DFT results

Q: What does DFT-r2SCAN give for Be3ZnSe4 (P-43m, #215) (at 10 GPa)?
A: The lowest zone-center optical phonon frequency (negative if imaginary) is 102.0 1/cm.

Q: What does DFT-PBEsol give for Au4CuSn3 (Pmm2)?
A: The lowest zone-center optical phonon frequency (negative if imaginary) is 18.90 1/cm.

Task: estimate the PET-OMat-S (machine-learned potential) result for sodium hydrogen sulfide (P21/m, #11).
Answer: lowest zone-center optical phonon frequency (negative if imaginary) 77.95 1/cm

Q: What does PET-OMat-S (machine-learned potential) give for Ag2TiSeTe2 (Cmc21, #36) (on the lattice of Ag2SnSeTe2)?
A: The lowest zone-center optical phonon frequency (negative if imaginary) is 22.24 1/cm.

Q: What does HSE06+D3 give for copper(I) dicyanamide (Cmcm, #63) (-1% biaxial strain in the (010) plane)?
A: The lowest zone-center optical phonon frequency (negative if imaginary) is 19.72 1/cm.

Task: estimate the BEEF-vdW result for SrBe2As2 (I4/mmm, #139).
Answer: lowest zone-center optical phonon frequency (negative if imaginary) 84.94 1/cm

Task: estimate the DFT-r2SCAN result for MgCaO2 (R3m, #160) (at 4 GPa).
Answer: lowest zone-center optical phonon frequency (negative if imaginary) 104.9 1/cm, average high-frequency dielectric constant 3.075, static refractive index n(0) averaged over directions 1.754 and ne − no -0.043

Q: What does DFT-PBEsol give for HfPtCu4 (F-43m, #216)?
A: The lowest zone-center optical phonon frequency (negative if imaginary) is 102.7 1/cm, the total EPC strength λ is 0.138 and the conduction-electron mean free path at 300 K is 15.15 nm.

Q: What does PET-OMAD-S+D3(BJ) (machine-learned potential) give for InAlTe3 (P21/m, #11) (remark: doubtful: it relaxed to a cell whose proportions differ from the given one's by over 8%)?
A: The lowest zone-center optical phonon frequency (negative if imaginary) is 24.29 1/cm.

Q: What does DFT-HSE06 give for HfTiN2S (I4mm, #107) (+0.5% biaxial strain in the (001) plane)?
A: The lowest zone-center optical phonon frequency (negative if imaginary) is 61.63 1/cm.

Q: What does SevenNet-l3i5 (machine-learned potential) give for Al3N2As (P3m1, #156) (on the lattice of Al3N2P)?
A: The lowest zone-center optical phonon frequency (negative if imaginary) is 40.50 1/cm.

Task: estimate the DFT-PBEsol result for barium zirconium selenide (Cmmm, #65).
Answer: lowest zone-center optical phonon frequency (negative if imaginary) -39.82 1/cm

Task: estimate the DFT-PBEsol result for MgHg3SSe2Te (Cm) (+2.4% biaxial strain in the (100) plane, other dimensions held).
Answer: lowest zone-center optical phonon frequency (negative if imaginary) 26.08 1/cm

Task: estimate the DFT-PBEsol result for orthorhombic LaYO3 (Pnma) (at 6 GPa).
Answer: lowest zone-center optical phonon frequency (negative if imaginary) 68.36 1/cm, average high-frequency dielectric constant 4.690 and static refractive index n(0) averaged over directions 2.166

Task: estimate the PET-MAD-S 1.6 (machine-learned potential) result for CsSrH2F (P4/mmm, #123) (at 0.5 GPa).
Answer: lowest zone-center optical phonon frequency (negative if imaginary) 47.19 1/cm

Q: What does DFT-r2SCAN give for orthorhombic SrCuO2 (+3.6% shear strain between [010] and [001])?
A: The lowest zone-center optical phonon frequency (negative if imaginary) is 83.64 1/cm.

Q: What does SOGGA give for Rb2PtSe2 (Immm, #71) (+1.2% biaxial strain in the (100) plane)?
A: The lowest zone-center optical phonon frequency (negative if imaginary) is 52.09 1/cm.

Task: estimate the rVV10 result for BiPO2F6 (P-1, #2) (on the lattice of SbPO2F6).
Answer: lowest zone-center optical phonon frequency (negative if imaginary) 30.05 1/cm

Task: estimate the DFT-PBEsol result for 1T-palladium ditelluride (-1% uniaxial strain along [11-20]).
Answer: lowest zone-center optical phonon frequency (negative if imaginary) 79.96 1/cm

Task: estimate the DFT-r2SCAN result for In4GaSb5 (Imm2).
Answer: lowest zone-center optical phonon frequency (negative if imaginary) 37.82 1/cm

Q: What does SevenNet-0 (machine-learned potential) give for Cu2AgAu (P2/m, #10) (on the lattice of Pd2AgAu)?
A: The lowest zone-center optical phonon frequency (negative if imaginary) is 43.22 1/cm.

Q: What does DFT-PBEsol give for CaAuZn2Sn (I4mm)?
A: The lowest zone-center optical phonon frequency (negative if imaginary) is 46.37 1/cm, the basal-plane resistivity due to electron-phonon scattering at 300 K is 20.65 micro-ohm cm, the e-ph resistivity at 300 K (I ∥ c) is 15.71 micro-ohm cm, the total EPC strength λ is 0.608 and the conduction-electron mean free path at 300 K is 6.401 nm.

Task: estimate the DFT-HSE06 result for Au2AgIn2Sn (P-4m2, #115) (-0.75% biaxial strain in the (001) plane).
Answer: lowest zone-center optical phonon frequency (negative if imaginary) 40.09 1/cm

Q: What does PET-OMat-S (machine-learned potential) give for SrNbNiAs2 (I-4m2, #119)?
A: The lowest zone-center optical phonon frequency (negative if imaginary) is 82.47 1/cm.

Task: estimate the PET-OMat-S (machine-learned potential) result for ordered GaAs0.5Sb0.5 (Cm, #8) (+3% uniaxial strain along [100]).
Answer: lowest zone-center optical phonon frequency (negative if imaginary) 47.02 1/cm

Q: What does DFT-r2SCAN give for Pt2Si (I4/mmm) (+1% uniaxial strain along [001])?
A: The lowest zone-center optical phonon frequency (negative if imaginary) is 130.8 1/cm, the basal-plane resistivity due to electron-phonon scattering at 300 K is 4.661 micro-ohm cm, the e-ph resistivity at 300 K (I ∥ c) is 3.444 micro-ohm cm, the total EPC strength λ is 0.256 and the conduction-electron mean free path at 300 K is 35.18 nm.
Experimentally, Pt2Si (I4/mmm) has a resistivity of 35.2 μΩ cm (film, 295 K, four-point probe).

Task: estimate the DFT-PBEsol result for CdB2ZrS3O3 (P1, #1).
Answer: lowest zone-center optical phonon frequency (negative if imaginary) 64.11 1/cm, average high-frequency dielectric constant 5.238 and static refractive index n(0) averaged over directions 2.289

Q: What does HSE12s give for NiPdZn2As2 (P-4m2, #115)?
A: The lowest zone-center optical phonon frequency (negative if imaginary) is 71.66 1/cm.

Q: What does DFT-PBEsol give for PdAl (P213) (+1.5% shear strain between [110] and [001])?
A: The lowest zone-center optical phonon frequency (negative if imaginary) is 130.5 1/cm.

Q: What does DFT-r2SCAN give for Pb4CGe3 (Amm2, #38)?
A: The lowest zone-center optical phonon frequency (negative if imaginary) is 26.65 1/cm.

Q: What does DFT-PBEsol give for LaPtSn (P-6m2, #187) (-3.6% biaxial strain in the (11-20) plane, other dimensions held)?
A: The lowest zone-center optical phonon frequency (negative if imaginary) is 85.36 1/cm.

Q: What does SOGGA11 give for ScZr3C (Pm-3m, #221) (on the lattice of ScZr3O)?
A: The lowest zone-center optical phonon frequency (negative if imaginary) is 140.3 1/cm.